Compound & Space group & Method & Result & measured \\
\hline
monoclinic La$_{2}$CuTiO$_{6}$ & No. 14 & r2SCAN+U & E$_{f}$ -3.13 eV atom⁻¹ & - \\
δ3-MoN & - & PBE & bulk modulus 334 GPa & bulk modulus = 360 GPa (polycrystal, ultrasonic velocities) \\
C14 VBe2 & P63/mmc & r2SCAN & net magnetic moment μ 0.00 μB per atom & - \\
monoclinic Na$_{3}$Co$_{5}$O$_{10}$ & No. 12 & the learned potential PET-OMATPES, at its own relaxed structure and not DFT's & V$_{0}$ (MLIP-relaxed structure) 10.37 Å³ per atom; formation energy from a machine learning potential at its own optimized geometries -1.440 eV atom⁻¹; formation energy with respect to competing phases, with relaxations and energies from the same ML interatomic potential 28 meV per atom & - \\
PdCl2 & C2/m & r2SCAN+rVV10 & E$_{f}$ -0.67 eV atom⁻¹ & PdCl2 (phase not stated): formation enthalpy = -199 kJ/mol, or -0.687 eV/atom (298 K) \\
trigonal LuCdSbTe & No. 156 & HSE06 & calculated band-gap energy 1.10 eV & - \\
monoclinic NaLiSiO$_{3}$ & No. 9 & HSE06 & calculated minimum vertical gap between the valence and conduction bands 6.58 eV & - \\
TiNbW2O8 & Cm & PBEsol & E$_{f}$ -2.42 eV atom⁻¹ & - \\
Ba2ZnN2 & I4/mmm & PBE & volumetric mass density 5.35 g/cm^3; decomposition energy ΔE$_{d}$ (compound minus competing phases) -23 meV per atom; E$_{coh}$ 3.54 eV atom⁻¹ & - \\
SrCu2Sb2 & P4/nmm & r2SCAN+rVV10 & calculated band-gap energy 0.00 eV & band gap = 0 eV (a metal, no gap) \\
hexagonal BaVS$_{3}$ & No. 194 & PBE & net magnetic moment μ 0.15 μB per atom & - \\
tetragonal Ba$_{3}$CuO$_{5}$ & No. 140 & r2SCAN & volumetric mass density 5.99 g/cm^3; decomposition energy ΔE$_{d}$ (compound minus competing phases) 103 meV per atom; E$_{coh}$ 4.77 eV atom⁻¹; density of states at the Fermi energy 0.32 per eV per atom & - \\
KEuAlNbO6 & P1 & the Hubbard-I limit (on PBEsol, with multiplets scaled to measurement) & rare-earth valence (Hubbard-I) 3; Δ$_{CT}$ (occupied bands → 4f states) 2.2 eV & - \\
tetragonal Mn$_{2}$O$_{2}$(SO$_{4}$) & No. 111 & PBE & calculated minimum vertical gap between the valence and conduction bands 1.34 eV & - \\
Mn2ZnP2 & P42/nmc & r2SCAN linear response & Curie-Weiss temperature from linear response -2981 K & - \\
orthorhombic Cs$_{2}$PdAs$_{2}$ & No. 63 & PBE & atomic volume 35.5 Å³ per atom & - \\